Calculated properties

When TiCr2 (space group Fd-3m) (-1.5% biaxial strain in the (001) plane) is calculated with revTPSS, the volume is 12.8 Å³ per atom. In experiments on unstrained TiCr2 (P63/mmc), the volume is 14.05 Å³/atom (diffraction).
We ran PBEsol on CaMg3O2S2 (space group C2) and found that its calculated band gap is 2.54 eV.
When Ta2Nb2CN (space group P3m1) is calculated with PET-OMAD-S (machine-learned potential), the bulk modulus is 227 GPa.
We ran WC on NaLiZnO2 (space group P3m1) and found that its formation energy is -1.57 eV per atom.
When SrZnAs (space group C2/m) (on the lattice of SrZnP) is calculated with HSE06, the calculated smallest direct gap is 1.393 eV.
We ran WC on MgPd2In3 (space group P6/mmm) and found that its density of states within about 0.2 eV of the Fermi level is 0.372 states/eV per atom.
When C4Nb5Mo3 (space group Cm) is calculated with HSE06, the calculated band gap is 0.00 eV.
We ran PBEsol on FeAlF5 (space group Immm) and found that its volume is 11.8 Å³ per atom. As measured, FeAlF5 (Immm) has a volume of 11.71 Å³/atom (diffraction).
When Sc2GeSnO6 (space group R3) is calculated with PBEsol, the bulk modulus is 155 GPa.
When Ba6In2ON (space group Fm-3m) is calculated with r2SCAN, the density is 5.283 g/cm³, the mean distance to the nearest neighbour is 2.988 Å, the lattice constant a is 11.09 Å, the mean distance from O to its 6 nearest neighbours is 2.793 Å and the mean distance from N to its 6 nearest neighbours is 2.750 Å.
We ran rev-vdW-DF2 on HfSe2 (space group R-3m) (at 0.5 GPa) (remark: without LO-TO splitting) and found that its highest zone-center phonon frequency is 215 cm⁻¹.
When GeHf3O8 (space group P2/m) is calculated with r2SCAN, the volume is 11.6 Å³ per atom.
We ran HSE06 on δ-Al3Ni2 (remark: without LO-TO splitting) and found that its highest zone-center phonon frequency is 377 cm⁻¹.
We ran r2SCAN on CaZrPt2 (space group P4/mmm) (remark: doubtful) and found that its density of states within about 0.2 eV of the Fermi level is 0.539 states/eV per atom and its mean Fermi velocity is 5.439 10⁵ m/s.
When MnS2 (space group R-3m) (+2.4% biaxial strain in the (0001) plane) is calculated with r2SCAN+rVV10, the largest spin moment on one atom is 3.203 μB, the energy relative to the unstrained cell is 10.61 meV/atom and the mean in-plane stress, positive in tension is 3.346 GPa. Experiment gives unstrained MnS2 (pyrite, Pa-3) an ordered moment of 5 μB (for Mn).
We ran PBEsol on TaNiSi (space group F-43m) (-1% biaxial strain in the (001) plane) and found that its density of states within about 0.2 eV of the Fermi level is 0.726 states/eV per atom, its mean Fermi velocity is 3.875 10⁵ m/s, its Drude plasma energy (mean over directions) is 4.742 eV, its Drude plasma energy (in the basal plane) is 4.798 eV, its Drude plasma energy (along c) is 4.628 eV and its resistivity times mean free path, ρλ (mean over directions) is 9.220 10⁻¹⁶ Ω m².